Computed values

tantalum monophosphide (TaP) in P63/mmc, on the lattice of VP / DFT (PBEsol) / ρ_ph(300 K) in the ab plane: 16.89 μΩ·cm / phonon resistivity ρ_ph parallel to c at T = 300 K: 13.40 μΩ·cm / electronic mean free path ℓ at 300 K: 12.37 nm [experiment: unstrained TaP (I41md): resistivity = 77.98 μΩ cm (single crystal, in the basal plane, 300 K, dc transport in a PPMS)]
MoTaC2 in P-3m1 / PET-OMat-S (machine-learned potential) / elastic stiffness constant C44: 191.1 GPa / Poisson's ratio from the Hill-averaged bulk and shear moduli: 0.259 / aggregate compressional wave velocity V_P: 6.814 km s⁻¹ / aggregate shear-wave velocity V_S: 3.887 km s⁻¹ / Debye temperature from elastic constants: 576.1 K
C15 LuRh2 in Fd-3m / PET-OMAD-S (machine-learned potential) / lowest zone-centre optic mode frequency (negative when imaginary): -33.49 cm⁻¹
YGaN2 in P3m1 / HSE06@PBE / calculated energy band gap: 2.0 eV